Calculated properties

1. gallium nitride GaN, slab model of the (110) surface, t ≈ 11 Å, outermost Ga atoms replaced with In: PBE0@PBE ionization energy 5.84 eV
2. PbBr2 (Cmce), sheet, 3 layers: LDA ionization energy 7.06 eV
3. cubic BaCl2(110) slab, 12.9 Å thick: PBEsol+D3(BJ) ionization energy 5.86 eV
4. CdHgSTe(11-20) slab (P3m1, no. 156), 6.7 Å thick: PBEsol ionization energy 5.41 eV
5. GaAlNP (P3m1), (11-20) surface, 7.0 Å film: PBEsol ionization energy 5.35 eV
6. Cu2O (Pn-3m), (111) surface, 4.9 Å film: PBEsol ionization energy 5.25 eV; vs experiment: ionisation energy = 5.78 eV ((111) face, 90 K, 6 eV laser photoemission)
7. GeCr2SiSe6 (R3), sheet, 2 layers: LDA ionization energy 5.71 eV
8. GeSiO4(100) slab (Pmn21, no. 31), 5.6 Å thick: PBEsol ionization energy 8.02 eV
9. AlBN2 (R3m), (11-20) surface, 7.2 Å film: rev-vdW-DF2 ionization energy 5.03 eV
10. BaHCl (P4/nmm), (100) surface, 4.3 Å film: PBE ionization energy 5.35 eV
11. scandium gallium nitride Sc2GaN3 (Cmc21, no. 36), (100) surface plane, 5.4 Å thick: HSE06 ionization energy 3.67 eV
12. lithium bismuth niobium oxide Li2BiNbO6 (R-3, no. 148), (11-20) surface plane, 7.9 Å thick: PBE ionization energy 7.03 eV
13. Al2O3 (R3m), (11-20) surface, 9.1 Å film: LDA ionization energy 7.06 eV
14. Pt5S2Se8 (C2/m, no. 12), ultrathin sheet, thickness of 2 layers: r²SCAN ionization energy 5.14 eV
15. SnSiGe2(11-20) slab (R3m, no. 160), 6.2 Å layer with hydrogen surface passivation: WC ionization energy 4.68 eV
16. magnesium titanium oxide MgTiO3 (C2/m, no. 12), (001) surface plane, 17.8 Å thick: r²SCAN ionization energy 8.41 eV
17. GeTiO4(100) slab (Cmmm, no. 65), 9.6 Å thick: LDA ionization energy 7.78 eV
18. indium sulfide InS (P63/mmc, no. 194), ultrathin sheet, thickness of 4 layers: PBEsol+D3(BJ) ionization energy 5.83 eV
19. mercury selenide HgSe, slab model of the (110) surface, t ≈ 9 Å, outermost Se atoms replaced with Te: r²SCAN ionization energy 4.97 eV
20. Cs2GeCl6, slab model of the (111) surface, t ≈ 11 Å, outermost Cs atoms replaced with Li: PBEsol ionization energy 7.65 eV
21. Ba3P4 (Fdd2), (010) surface, 9.2 Å film: PBE ionization energy 2.76 eV
22. SrSO3 (P21/m), (010) surface, 7.9 Å film: HSE06@PBE ionization energy 6.72 eV
23. beta-GaAlO3(100) slab, 17.7 Å thick: PBEsol ionization energy 7.11 eV
24. C, O substituting for C in a sheet, 1 in 32: PBE+rVV10L ionization energy 4.00 eV
25. zinc blende GaP(110) slab, 9.7 Å thick: r²SCAN ionization energy 5.61 eV; vs experiment: ionisation energy = 6.01 eV ((110) face)
26. gallium aluminum phosphide GaAl2P3 (P3m1, no. 156), (11-20) surface plane, 3.9 Å thick: PBE ionization energy 5.89 eV
27. Sb4Se3Te3 (Cm, no. 8), ultrathin sheet, thickness of 2 layers: HSE06@PBE (remark: doubtful) ionization energy 5.18 eV
28. InSbTe3 (R3m), sheet, 2 layers: revPBE+D3(BJ) (remark: doubtful) ionization energy 5.01 eV
29. ferroelectric NaNO2(110) slab, 12.1 Å thick: PBE ionization energy 5.74 eV
30. ScCu3In2O6 (C2/m), (010) surface, 4.9 Å film: PBE ionization energy 4.52 eV
31. K2CdZnBi2 intermetallic (P-6m2, no. 187), (11-20) surface plane, 7.2 Å thick: PBEsol ionization energy 3.78 eV
32. ZrTiN2I2 (Pmm2, no. 25), ultrathin sheet, layer count 1: PBE (remark: doubtful) ionization energy 5.49 eV